{"formula": "bismuth indate", "sg": "C2/m", "xc": "SevenNet-0 (machine-learned potential)", "cell volume per atom [Å³ per atom]": 15.4, "observed": "BiInO3 (Pna21): volume = 13.99 Å³/atom (diffraction)"}
{"formula": "body-centered cubic nickel", "xc": "ADP (force field)", "cell volume per atom [Å³ per atom]": 10.6, "observed": "Ni (Fm-3m): volume = 10.94 Å³/atom (diffraction)"}
{"formula": "Na3AsS3", "sg": "R3c", "xc": "PET-MAD-S 1.6 (machine-learned potential)", "cell volume per atom [Å³ per atom]": 22.0, "observed": "Na3AsS3 (P213): volume = 22.45 Å³/atom (diffraction)"}
{"formula": "tribarium tungstate", "sg": "R-3", "case": "ε_biax = +1.6% in the (0001) plane", "xc": "CHGNet 0.3.0 (machine-learned potential)", "cell volume per atom [Å³ per atom]": 19.5}